DFT results

DFT (r2SCAN) gives Ti$_{2}$CP (P6$_{3}$/mmc) a magnetic moment of 0.00 μB per atom.
r2SCAN+rVV10 predicts that KNbB$_{2}$O$_{6}$ (P1) has a magnetic moment of 0.00 μB per atom.
DFT (PBE) predicts that CaMnN$_{2}$ (R$\bar{3}$m) has a maximum local moment m$_{max}$ of 2.47 Bohr magnetons, a saturation magnetization of 0.00 T and a FM stabilisation energy against the most favourable competing order of -42 meV per magnetic atom.
r2SCAN+U predicts that CrF2 (P21/c) has a CBM spin splitting of 0.65 eV.
r2SCAN+U predicts that AgFeF$_{5}$ (C2/m) has a maximum local moment m$_{max}$ of 4.05 Bohr magnetons, a saturation magnetization of 0.00 T and a FM stabilisation energy against the most favourable competing order of -179 meV per magnetic atom.
DFT (PBE) gives Cs$_{3}$Fe$_{4}$O$_{7}$(OH)·H$_{2}$O (P1) a density of 4.26 g cm⁻³, an energy above the lowest-energy combination of other phases of -18 meV per atom and a cohesion energy of 4.37 eV per atom.
DFT (r2SCAN) gives U5RuN3 (P4/mmm) a magnetic moment of 1.08 μB per atom.
DFT (r2SCAN) predicts that Zr3Pd4Cd (Im-3m) has a bulk modulus of 144 GPa.
r2SCAN+rVV10 predicts that Sc$_{2}$SnF$_{8}$ (Cmcm) has a magnetic moment of 0.00 μB per atom.
r2SCAN+rVV10 gives Fe2(OH)3Cl (Pm) a magnetic moment of 0.89 μB per atom.
DFT (r2SCAN) predicts that K$_{2}$PbNi$_{2}$(CN)$_{4}$ (I4/mmm) (remark: the magnetic order is undecided) has a maximum local moment m$_{max}$ of 0.05 Bohr magnetons, a saturation magnetization of 0.00 T, a magnitude of the spin polarisation P at the Fermi energy of 11 % and a FM stabilisation energy against the most favourable competing order of 1 meV per magnetic atom.
DFT (r2SCAN) gives PaRuAs2 (P4/nmm) a density of 10.49 g cm⁻³, an energy above the lowest-energy combination of other phases of 30 meV per atom, a cohesion energy of 5.44 eV per atom and a Fermi-level density of states of 0.46 per eV per atom.
PBEsol+DMFT at 600 K gives Na$_{3}$Fe$_{2}$SbO$_{6}$ (C2/m) a proportion of states on the magnetic ions at that gap's poorer edge of 1 %.
DFT (PBE) predicts that TiMnAs (P$\bar{6}$2m) has a computed VBM–CBM gap of 0.00 eV.
DFT (PBE) predicts that CuHS (P2$_{1}$2$_{1}$2$_{1}$) has an average volume per atom of 16.0 Å³ per atom.
hybrid DFT (HSE06) gives Be2BrCl3 (Pmn21) a computed VBM–CBM gap of 7.12 eV.
DFT (r2SCAN) predicts that LiScZr$_{2}$O$_{6}$ (Pmn2$_{1}$) has an average volume per atom of 12.1 Å³ per atom.
DFT (r2SCAN) gives Zr$_{3}$V$_{2}$Ge$_{3}$B (P6$_{3}$/mcm) a maximum local moment m$_{max}$ of 1.55 Bohr magnetons, a saturation magnetization of 0.00 T, a magnitude of the spin polarisation P at the Fermi energy of 0.0 % and a FM stabilisation energy against the most favourable competing order of -85.7 meV per magnetic atom.
r2SCAN, harmonic gives LiAuF4 (C2/c) (element: Au) a single-axis r.m.s. atomic displacement √⟨u²⟩ of Au at T = 298 K (r2SCAN meta-GGA) of 0.106 Å.
DFT (PBE) gives VPt3 (P63/mmc) (no spin) a bulk modulus of 248 GPa.
DFT (r2SCAN) predicts that HgFeF$_{5}$ (Immm) has a ΔH$_{f}$ of -2.15 eV per atom.
DFT (r2SCAN) gives Ni3Pb2As2 (R-3m) a ΔH$_{f}$ of -0.06 eV per atom.
DFT (r2SCAN) gives U$_{4}$As$_{3}$N$_{4}$ (Amm2) a maximum local moment m$_{max}$ of 1.45 Bohr magnetons, a saturation magnetization of 0.36 T, a magnitude of the spin polarisation P at the Fermi energy of 85 % and a FM stabilisation energy against the most favourable competing order of 27 meV per magnetic atom.
r2SCAN+rVV10 gives SnI$_{2}$ (P$\bar{3}$m1) a computed direct band gap of 1.97 eV. As measured, SnI2 (layered 2H-PbI2 type (1T) monolayer, P-3m1) has a band gap of 2.94 eV (monolayer, film, scanning tunnelling spectroscopy).
DFT (r2SCAN) gives Cs$_{2}$AgHgF$_{6}$ (P4$_{2}$/mnm) a ΔH$_{f}$ of -2.14 eV per atom.
DFT (r2SCAN) predicts that Sc$_{2}$Pt$_{3}$Si$_{2}$ (Pbam) has a computed VBM–CBM gap of 0.00 eV.
DFT (r2SCAN) predicts that YCo$_{4}$B (P6/mmm) (spin polarisation off) has a bulk modulus of 185 GPa.
DFT (r2SCAN) predicts that MgCu$_{2}$Be$_{3}$ (R3m) has a bulk modulus of 118 GPa.
DFT (r2SCAN) predicts that Cs$_{2}$Cr$_{3}$SnO$_{12}$ (R32) has a density of 4.02 g cm⁻³, an energy above the lowest-energy combination of other phases of 26 meV per atom and a cohesion energy of 4.65 eV per atom.
DFT (r2SCAN) gives IrZnAl2 (P42/mnm) a density of 7.50 g cm⁻³, a cohesion energy of 4.56 eV per atom and a Fermi-level density of states of 0.041 per eV per atom.
r2SCAN+rVV10 predicts that Si$_{2}$CNF (Pca2$_{1}$) has a magnetic moment of 0.00 μB per atom.
r2SCAN+rVV10 gives Tl$_{2}$HfBr$_{6}$ (Fm$\bar{3}$m) a magnetic moment of 0.00 μB per atom.